Calculated properties

| compound | symmetry | system | method | result | measured |
|---|---|---|---|---|---|
| Rb3AuI2 | I4/mmm | - | AM05 | formation energy -1.06 eV/atom | - |
| indium gallium sulfide InGaS3 | #194 | - | HISS | calculated minimum direct energy gap 1.374 eV | InGaS3 (P61): band gap = 2.73 eV (imaging spectroscopic ellipsometry) |
| oxygen difluoride | #141 | - | evGW0@r2SCAN | calculated minimum direct energy gap 10.43 eV | - |
| yttrium indium gallium phosphide Y6In2GaP3 | #12 | (010) biaxial strain, ε = +1% | BLYP | mean atomic volume 27.2 A^3/atom | - |